Simulation summary

dolomite CaMgC2O6 [R-3] by r²SCAN → average volume per atom 10.6 Å3/atom; vs observed: volume 10.67 Å³/atom (diffraction)
YOs3B2 [P6/mmm] by r²SCAN → average volume per atom 13.3 Å3/atom
intermetallic Fe2PtAu3Ir2 [Pmmm, no. 47], -1.6% biaxial strain in the (010) plane by PBEsol → average volume per atom 14.7 Å3/atom
RbNaIrF6 [P312] by PBEsol → average volume per atom 18.5 Å3/atom
tetrafluorobenzene (C6H2F4) [P21/c, no. 14], at 2 GPa by PET-OMat-S+D3(BJ) (machine-learned potential) → average volume per atom 10.2 Å3/atom; vs observed: C6H2F4 (P21/c) at ambient pressure: volume 11.81 Å³/atom (173 K, diffraction)
Ca3RhCu [P21/m], +0.8% biaxial strain in the (100) plane by MACE-MPA-0 (machine-learned potential) → average volume per atom 25.5 Å3/atom
titanium nickel germanide (Ti3Ni4Ge4) [Immm, no. 71], -1% biaxial strain in the (001) plane by vdW-DF3-opt1 → average volume per atom 13.4 Å3/atom
C4H7BrINTe2 [Cc, no. 9] by PBEsol → average volume per atom 15.9 Å3/atom
potassium indium sulfide (KInS) [Cmcm, no. 63] by r²SCAN → average volume per atom 28.8 Å3/atom
Cs2NiTeO6 [P-3m1, no. 164], at 12 GPa by SG4 → average volume per atom 14.6 Å3/atom
intermetallic MgIr2Ga2 [P4/mbm, no. 127], at 1.5 GPa by LDA → average volume per atom 14.6 Å3/atom
intermetallic Ni3Ag3Sn2 [P4mm, no. 99], -2.4% biaxial strain in the (001) plane by PET-OMat-S (machine-learned potential) (remark: doubtful: it relaxed to a cell whose proportions differ from the given one's by over 8%) → average volume per atom 15.9 Å3/atom
sodium scandium oxide (NaScO2) [R-3m, no. 166] by PBEsol+U → average volume per atom 14.0 Å3/atom; vs observed: volume 11.77 Å³/atom (diffraction)
intermetallic Ti4WCu3 [P4/mmm, no. 123] by EAM (force field) → average volume per atom 15.3 Å3/atom
ordered GaTe0.5S0.5 [P-3m1, no. 164], +1.6% uniaxial strain along [1-100] by HSE06+D3 → average volume per atom 26.5 Å3/atom
CsAgO2 [Cmcm] by PBEsol → average volume per atom 23.6 Å3/atom